Simulation summary

Task: estimate the DFT (r2SCAN) result for Ti$_2$Ag$_5$ (space group I4/mmm, tetragonal).
Answer: ΔH$_f$ -0.03 eV per atom

Task: estimate the DFT (r2SCAN) result for Ag$_3$ZnIn (space group P-1, triclinic).
Answer: ΔH$_f$ -0.02 eV per atom

Q: What does DFT (r2SCAN) give for WCo3 (space group P-6m2)?
A: The ΔH$_f$ is 0.30 eV per atom.

Task: estimate the DFT (r2SCAN) result for Ca$_2$Sn$_3$O$_8$ (space group C2/m, monoclinic).
Answer: ΔH$_f$ -2.34 eV per atom

Q: What does DFT (r2SCAN) give for CsCuHfSe$_3$ (space group Cmcm, orthorhombic)?
A: The ΔH$_f$ is -1.31 eV per atom.

Q: What does DFT (r2SCAN) give for Cd$_3$InAlO$_6$ (space group R3m, rhombohedral)?
A: The ΔH$_f$ is -1.75 eV per atom.

Task: estimate the DFT (r2SCAN) result for Tb2Rh4In3 (space group Cmce).
Answer: ΔH$_f$ -0.72 eV per atom

Task: estimate the DFT (r2SCAN) result for BaYCuTe$_3$ (space group Cmcm, orthorhombic).
Answer: ΔH$_f$ -1.48 eV per atom

Q: What does DFT (r2SCAN) give for Hf$_3$MoZn$_2$ (space group P-3m1, trigonal)?
A: The ΔH$_f$ is -0.21 eV per atom.

Q: What does r2SCAN0 give for phoenicochroite (Pb$_2$CrO$_5$)?
A: The ΔH$_f$ is -1.42 eV per atom.
As measured, it has a formation enthalpy of -1172 kJ/mol (298.15 K, acid solution calorimetry).

Task: estimate the r2SCAN+rVV10 result for SrHf4N6 (space group Cmcm).
Answer: ΔH$_f$ -1.90 eV per atom

Q: What does hybrid DFT (HSE06) give for MgBeGe$_2$As$_4$ (space group I-42m, tetragonal)?
A: The ΔH$_f$ is -0.24 eV per atom.

Q: What does DFT (PBEsol) give for TiSn$_2$O$_4$ (space group P4$_2$/mbc, tetragonal)?
A: The ΔH$_f$ is -2.09 eV per atom.

Task: estimate the hybrid DFT (HSE06) result for LiCu$_2$TaSe$_4$ (space group P-42m, tetragonal).
Answer: ΔH$_f$ -0.83 eV per atom

Task: estimate the r2SCAN+rVV10 result for La$_3$SbN$_2$ (space group Pmmn, orthorhombic).
Answer: ΔH$_f$ -1.58 eV per atom

Q: What does r2SCANh give for MgBe$_2$Te$_3$ (space group Cc, monoclinic)?
A: The ΔH$_f$ is -0.66 eV per atom.

Q: What does DFT (r2SCAN) give for SrO$_3$ (space group Aea2, orthorhombic)?
A: The ΔH$_f$ is -1.51 eV per atom.

Task: estimate the r2SCAN+rVV10 result for beta-Ga2O3 (space group C2/m).
Answer: ΔH$_f$ -2.15 eV per atom
Experimentally, Ga2O3 (C2/m) has a formation enthalpy of -1083.5 kJ/mol (298 K).

Task: estimate the DFT (r2SCAN) result for Sc2MgHf (space group P4/mmm).
Answer: ΔH$_f$ -0.02 eV per atom

Q: What does r2SCAN+rVV10 give for InSiSe$_3$ (space group R-3, rhombohedral)?
A: The ΔH$_f$ is -0.61 eV per atom.

Q: What does r2SCAN+rVV10 give for 2H-WS$_2$?
A: The ΔH$_f$ is -0.92 eV per atom.
Experiment gives it a formation enthalpy of -62 kcal/mol (298 K).

Task: estimate the DFT (r2SCAN) result for Ta$_3$O$_7$F (space group Cmmm, orthorhombic).
Answer: ΔH$_f$ -3.16 eV per atom

Q: What does DFT (r2SCAN) give for La$_3$Ga$_5$ZrO$_{14}$ (space group P321, trigonal)?
A: The ΔH$_f$ is -2.88 eV per atom.

Q: What does DFT (r2SCAN) give for Ru$_6$Al$_5$As (space group Immm, orthorhombic)?
A: The ΔH$_f$ is -0.66 eV per atom.

Q: What does DFT (r2SCAN) give for ScTiO (space group P-3m1, trigonal)?
A: The ΔH$_f$ is -2.01 eV per atom.

Q: What does DFT (r2SCAN) give for Li3SbO4 (space group I-43m)?
A: The ΔH$_f$ is -1.98 eV per atom.

Q: What does hybrid DFT (HSE06) give for ErAgO$_2$ (space group R-3m, rhombohedral)?
A: The ΔH$_f$ is -2.40 eV per atom.

Q: What does r2SCAN+rVV10 give for RbHg$_2$Br$_5$ (space group P2$_1$/m, monoclinic)?
A: The ΔH$_f$ is -0.92 eV per atom.

Task: estimate the DFT (r2SCAN) result for Rh4ZnSi2 (space group I4/mmm).
Answer: ΔH$_f$ -0.70 eV per atom

Task: estimate the DFT (r2SCAN) result for Dy$_2$Co$_5$B$_4$ (space group Fmmm, orthorhombic).
Answer: ΔH$_f$ -0.48 eV per atom

Q: What does DFT (r2SCAN) give for FeCo$_2$ (space group I4/mmm, tetragonal)?
A: The ΔH$_f$ is -0.14 eV per atom.

Task: estimate the DFT (r2SCAN) result for PbAs$_2$O$_6$ (space group P-31m, trigonal).
Answer: ΔH$_f$ -1.39 eV per atom